First-principles data

Calculations on cubic Co2F6K [F-43m] (transition: Curie) with r2SCAN+U fit to orders, Monte Carlo yield a Curie temperature TC by total-energy mapping of 303 K.
Calculations on cubic CrF6PdTl [F-43m] with r2SCAN+U fit to orders, Monte Carlo yield a Curie temperature TC by total-energy mapping of 150 K.
With r2SCAN+U fit to orders, Monte Carlo, we obtain for monoclinic CsFeO2 [Cc] (transition: Curie) a Curie temperature TC by total-energy mapping of 862 K.
Calculations on rhombohedral Al2MnNiO6 [R3] (transition: Curie) with r2SCAN+U fit to orders, Monte Carlo yield a Curie temperature TC by total-energy mapping of 136 K.
With r2SCAN+U fit to orders, Monte Carlo, we obtain for AlCrO3 [R3c] (transition: Curie) a Curie temperature TC by total-energy mapping of 68 K.
Calculations on CoCrF6 [P-1] (transition: Curie) with r2SCAN+U fit to orders, Monte Carlo yield a Curie temperature TC by total-energy mapping of 196 K.
Measurements on Lu2O7V2 (Fd-3m) find a Curie temperature of 72 K (by low-field magnetisation measurements, on a polycrystal). Calculations on pyrochlore Lu2O7V2 with r2SCAN+U+rVV10 fit to orders, Monte Carlo yield a Curie temperature TC by total-energy mapping of 60 K.
When Fe3O4 (inverse spinel) is measured, the Curie temperature is 585 °C (bulk). With r2SCAN+U fit to orders, Monte Carlo, we obtain for Fe3O4 [Imma] (transition: Curie) a Curie temperature TC by total-energy mapping of 682 K.
Calculations on orthorhombic VO2 (vanadium(IV) oxide) [Pca2_1] with r2SCAN+U fit to orders, Monte Carlo yield a Curie temperature TC by total-energy mapping of 248 K.
Calculations on rhombohedral Fe2NiO6Ti [R3] (transition: Curie) with r2SCAN+U fit to orders, Monte Carlo yield a Curie temperature TC by total-energy mapping of 192 K.